Formula, Symmetry, Theory, Remark, Highest optical phonon frequency at Γ [cm^-1], lab value
Mg2SiO4, Cmc21, DFT (r2SCAN), without LO-TO splitting, 899, "Mg2SiO4 (spinel, Fd-3m): highest zone-centre phonon = 837 cm⁻¹ (powder, micro-Raman)"